When Ir2NbO8Ru (Cmm2) (+0.8% strain applied along the [001] axis) is calculated with GGA-PBE, the cell length a is 6.487 Å, the lattice constant b is 6.602 Å, the unit-cell edge length c is 6.276 Å, the calculated density is 8.729 g cm⁻³, the mean nearest-neighbor separation is 1.994 Å and the shortest Ru–neighbor distance in the first coordination shell is 1.983 Å.

We ran r²SCAN on AlCoN2Ti4 (P-6m2) (+3% strain applied along the [0001] axis) and found that its cell length a is 2.933 Å, its unit-cell edge length c is 13.45 Å, its calculated density is 5.061 g cm⁻³, its mean nearest-neighbor separation is 2.247 Å, its shortest Ti–neighbor distance in the first coordination shell is 2.081 Å and its distance from titanium to the furthest atom in its first coordination sphere is 2.096 Å.

We ran GGA-PBEsol on Ba3Mo2O7 (I4/mmm) ((110)-plane biaxial strain: -1%) and found that its cell length a is 4.017 Å, its unit-cell edge length c is 21.04 Å, its calculated density is 7.005 g cm⁻³, its mean nearest-neighbor separation is 2.173 Å, its shortest Mo–neighbor distance in the first coordination shell is 1.974 Å and its distance from molybdenum to the furthest atom in its first coordination sphere is 2.024 Å.

We ran GGA-PBEsol on B6C6LaY (R3m) ((0001)-plane biaxial strain: +1%) and found that its cell length a is 6.194 Å, its unit-cell edge length c is 12.34 Å, its calculated density is 4.431 g cm⁻³, its mean nearest-neighbor separation is 1.669 Å, its shortest C–neighbor distance in the first coordination shell is 1.516 Å and its distance from carbon to the furthest atom in its first coordination sphere is 1.608 Å.

We ran GGA-PBEsol on Ge2O8SiSn (P-1) ((001)-plane biaxial strain: +2%) and found that its cell length a is 4.564 Å, its lattice constant b is 5.408 Å, its unit-cell edge length c is 5.271 Å, its calculated density is 5.866 g cm⁻³, its mean nearest-neighbor separation is 1.858 Å and its shortest O–neighbor distance in the first coordination shell is 1.802 Å.

We ran r²SCAN on Ba3O9Ti2Zr (Cmm2) and found that its cell length a is 5.719 Å, its lattice constant b is 17.16 Å, its unit-cell edge length c is 4.172 Å, its calculated density is 6.026 g cm⁻³ and its mean nearest-neighbor separation is 2.117 Å.

We ran r²SCAN on O5SnW (Cc) (-3% strain applied along the [010] axis) and found that its cell length a is 13.10 Å, its lattice constant b is 4.704 Å, its unit-cell edge length c is 5.589 Å, its calculated density is 7.642 g cm⁻³, its mean nearest-neighbor separation is 1.875 Å and its shortest Sn–neighbor distance in the first coordination shell is 1.947 Å.

We ran GGA-PBE on Pt3Pd5Ge8 (Pm) (+0.5% biaxial strain in the (100) plane) and found that its cell length a is 5.780 Å, its lattice constant b is 3.697 Å, its unit-cell edge length c is 12.58 Å, its calculated density is 10.49 g cm⁻³, its mean nearest-neighbor separation is 2.515 Å and its shortest Pd–neighbor distance in the first coordination shell is 2.509 Å.

We ran PBE+U on CsNiO8Sn3 (Cm) and found that its cell length a is 14.92 Å, its lattice constant b is 3.214 Å, its unit-cell edge length c is 10.61 Å and its angle between the a and c axes of the conventional cell is 134.1 degrees.

When Bi3SeTe2 (P3m1) ((0001)-plane biaxial strain: -0.8%) is calculated with PBE+D3(BJ), the cell length a is 4.329 Å, the unit-cell edge length c is 23.51 Å, the calculated density is 8.364 g cm⁻³, the mean nearest-neighbor separation is 3.032 Å, the shortest Te–neighbor distance in the first coordination shell is 3.052 Å and the distance from tellurium to the furthest atom in its first coordination sphere is 3.464 Å.

We ran PBE+D3(BJ) on AlBP2 (P-3m1) (at 8 GPa) and found that its cell length a is 3.174 Å, its unit-cell edge length c is 12.14 Å, its calculated density is 3.127 g cm⁻³, its mean nearest-neighbor separation is 2.061 Å, its shortest B–neighbor distance in the first coordination shell is 1.894 Å and its distance from boron to the furthest atom in its first coordination sphere is 1.894 Å.

When HfO8Ti2V (Cmmm) (-1.6% strain applied along the [100] axis) is calculated with GGA-PBEsol, the cell length a is 6.433 Å, the lattice constant b is 6.549 Å, the unit-cell edge length c is 6.012 Å, the calculated density is 5.942 g cm⁻³, the mean nearest-neighbor separation is 1.937 Å and the shortest O–neighbor distance in the first coordination shell is 1.891 Å.

When CoPdZn3 (P4/mmm) is calculated with GGA-PBE, the cell length a is 2.965 Å and the unit-cell edge length c is 15.31 Å.

We ran GGA-PBE on AlGaN2 (P3m1) ((11-20)-plane biaxial strain: -0.75%) and found that its cell length a is 3.157 Å, its unit-cell edge length c is 5.104 Å, its calculated density is 4.671 g cm⁻³, its mean nearest-neighbor separation is 1.913 Å, its shortest N–neighbor distance in the first coordination shell is 1.899 Å and its distance from nitrogen to the furthest atom in its first coordination sphere is 1.974 Å.

We ran rVV10 on PbSe2SnTe (R3m) and found that its cell length a is 4.236 Å, its unit-cell edge length c is 29.11 Å, its calculated density is 6.733 g cm⁻³ and its mean nearest-neighbor separation is 2.949 Å.

When TaNb4N5 (Cm) (+3% biaxial strain in the (001) plane) is calculated with r²SCAN, the cell length a is 12.98 Å, the lattice constant b is 3.039 Å, the unit-cell edge length c is 5.766 Å, the calculated density is 9.132 g cm⁻³, the mean nearest-neighbor separation is 2.204 Å and the shortest Nb–neighbor distance in the first coordination shell is 2.202 Å.

We ran PBE+D3(BJ) on Ga3InSSe3 (P3m1) ((0001)-plane biaxial strain: +0.8%) and found that its cell length a is 3.815 Å, its unit-cell edge length c is 15.80 Å, its calculated density is 4.942 g cm⁻³, its mean nearest-neighbor separation is 2.496 Å, its shortest Se–neighbor distance in the first coordination shell is 2.485 Å and its distance from selenium to the furthest atom in its first coordination sphere is 2.615 Å.

When Al2NiRu (P4/mmm) is calculated with GGA-PBE, the cell length a is 3.003 Å, the unit-cell edge length c is 5.720 Å, the calculated density is 6.878 g cm⁻³ and the mean nearest-neighbor separation is 2.560 Å.

We ran r²SCAN on HgSe2Te2Zn3 (Pm) and found that its cell length a is 5.976 Å, its lattice constant b is 4.231 Å, its unit-cell edge length c is 8.545 Å, its calculated density is 6.224 g cm⁻³, its mean nearest-neighbor separation is 2.538 Å and its angle between the a and c axes of the conventional cell is 90.22 degrees.

When ScInGa2Al2N6 (Cm) (+0.5% biaxial strain in the (100) plane) is calculated with r²SCAN, the cell length a is 11.89 Å, the lattice constant b is 3.287 Å, the unit-cell edge length c is 7.810 Å, the calculated density is 4.919 g cm⁻³, the mean nearest-neighbor separation is 1.948 Å and the shortest Ga–neighbor distance in the first coordination shell is 1.915 Å.

When 24R-CSi is calculated with GGA-PBE, the cell length a is 3.094 Å, the unit-cell edge length c is 60.71 Å, the calculated density is 3.175 g cm⁻³, the mean nearest-neighbor separation is 1.895 Å, the shortest C–neighbor distance in the first coordination shell is 1.894 Å and the distance from carbon to the furthest atom in its first coordination sphere is 1.902 Å. Experimentally, it has a = 3.08, c = 52.89 Å (21R). Experimentally, CSi (trigonal) has a density of 3217 kg/m³ (293 K).

We ran GGA-PBEsol on Co6Ge6Mg (P6/mmm) and found that its cell length a is 4.993 Å, its unit-cell edge length c is 7.624 Å, its calculated density is 8.208 g cm⁻³, its mean nearest-neighbor separation is 2.417 Å, its shortest Ge–neighbor distance in the first coordination shell is 2.389 Å and its distance from germanium to the furthest atom in its first coordination sphere is 2.584 Å. Measurements on Co6Ge6Mg (P6/mmm) find a = 5.071, c = 7.745 Å (diffraction).

We ran GGA-PBEsol on Mn (Im-3m) (at a pressure of 6 GPa) and found that its cell length a is 2.737 Å, its calculated density is 8.897 g cm⁻³, its mean nearest-neighbor separation is 2.370 Å, its shortest Mn–neighbor distance in the first coordination shell is 2.370 Å, its distance from manganese to the furthest atom in its first coordination sphere is 2.370 Å and its ΔV/V0 is -2.167 %. Measurements on Mn (body-centred cubic) at ambient pressure find a density of 7.43 g/cm³.

When In2PAs (Pm) is calculated with GGA-PBEsol, the cell length a is 7.312 Å, the lattice constant b is 4.225 Å, the unit-cell edge length c is 10.34 Å, the calculated density is 5.232 g cm⁻³ and the mean nearest-neighbor separation is 2.572 Å.